compound; space group; system; theory; remark; result; experiment
CdB2GeO6; R-3; -; DFT-r2SCAN; -; calculated smallest direct gap 4.590 eV; -
CsK2O4Sb; I-4; -; DSH; -; calculated smallest direct gap 6.930 eV; -
ZrSn3S7Se; R3m; -; HSE12; -; calculated smallest direct gap 1.819 eV; -
Zn6HgSe3Te4; R3m; -; HISS; -; "calculated smallest direct gap 0.944 eV; m_h* (harmonic average over directions) 0.306 m_e"; -
Al3As5BGa; R3m; -; DFT-HSE06; -; calculated smallest direct gap 0.883 eV; -
ordered Mg0.4Cd0.6Se; I-4m2; -; r²SCAN+rVV10; -; calculated smallest direct gap 1.784 eV; -
Cd2Hg2SSe3; P3m1; -; MS2; doubtful: the gap is so narrow that the bands may be crossed or inverted; calculated smallest direct gap 0.057 eV; -
GeSc2Te4; C2/m; -; DFT-PBEsol; -; calculated smallest direct gap 0.578 eV; -
Cl4SeW; P-1; -; HSE06+D3(BJ); -; "calculated smallest direct gap 2.288 eV; modulus of rigidity (Hill average) 7.16 GPa; modulus of elasticity (Hill average) 17.84 GPa; Poisson's ratio from the Hill-averaged bulk and shear moduli 0.245"; -
CdSTe2Zn2; I-4m2; [001] axis strained uniaxially by -3%; GLLB-SC; -; calculated smallest direct gap 1.647 eV; -
Cd6ZnTe7 (cadmium zinc telluride); R3m; -; BEEF-vdW; -; calculated smallest direct gap 0.678 eV; -
BaISe; Immm; at the lattice parameters of BaTeI; MVS; -; calculated smallest direct gap 2.725 eV; -
zinc-blende BP; F-43m; -; DFT (LDA); -; calculated smallest direct gap 3.444 eV; BP (F-43m): smallest direct gap = 4.25 eV (film, photo- and electroreflectance)
indium orthotantalate; I41/a; at the lattice parameters of BiTaO4; HISS; -; calculated smallest direct gap 4.894 eV; -
NaLiMgSe2 (sodium lithium magnesium selenide); P3m1; -; DFT-HSE06; -; calculated smallest direct gap 3.127 eV; -
B3N2P; Imm2; -1.5% isotropic strain within the (100) plane; HSE12s; -; calculated smallest direct gap 1.716 eV; -
tetragonal rutile tin(IV) oxide; -; under uniaxial strain of +2.4% in the [100] direction, other dimensions fixed; DFT-HSE06; -; calculated smallest direct gap 2.620 eV; unstrained SnO2 (tetragonal, P42/mnm): band gap = 3.6 eV
BaYAgS2Se; Cmcm; -; DFT-PBEsol; -; calculated smallest direct gap 1.531 eV; -
MgBeSn2P4; I-4; -; DFT-HSE06; -; calculated smallest direct gap 1.958 eV; -
BeGeK2Te4; I-4; +3% (001) biaxial strain, out-of-plane dimension fixed; DD-r²SCANH; -; calculated smallest direct gap 2.364 eV; -
Pb2HgZn3Te6; P3m1; -; optB86b-vdW; -; calculated smallest direct gap 0.349 eV; -
Mg2ZnS3; P-3m1; on the lattice of Mg2ZnSe3; DFT-HSE06; -; calculated smallest direct gap 2.902 eV; -
CsBrCl2; P63/mmc; -; DFT (LDA); -; calculated smallest direct gap 2.281 eV; -
NaPSe2; R3m; -; DFT-HSE06; -; "calculated smallest direct gap 1.443 eV; m_h* (harmonic average over directions) 0.557 m_e"; -
ordered In0.25Ga0.75As; Pm; at the lattice parameters of InGa3P4; revPBE0; -; calculated smallest direct gap 2.133 eV; In0.25Ga0.75As (alloy, F-43m): band gap = 1.18 eV (film, strained on GaAs, optical measurement)
LuCuO2 (lutetium copper oxide); P63/mmc; -1.5% (10-10) biaxial strain, out-of-plane dimension fixed; DD-RSH-CAM; -; calculated smallest direct gap 5.149 eV; -
SbTe2; C2/m; -; HISS+SOC; -; calculated smallest direct gap 0.648 eV; -
ScGa2AlN4 (scandium gallium aluminum nitride); P3m1; -; DD-RSH-CAM; -; calculated smallest direct gap 4.085 eV; -
B5P4Sb; Imm2; -; LMBJ; -; calculated smallest direct gap 1.076 eV; -
O8Pb6Si; F-43m; -; DD-r²SCANH; -; "calculated smallest direct gap 4.052 eV; median ħω of optical transitions 7.258 eV"; -
InAlSb2; P-4m2; +1% biaxial strain in the (001) plane; r²SCAN+D3(BJ); -; calculated smallest direct gap 0.904 eV; -
ordered Mg0.5Cd0.5Se; Cm; under 1 GPa; evGW@r²SCAN; -; calculated smallest direct gap 3.208 eV; -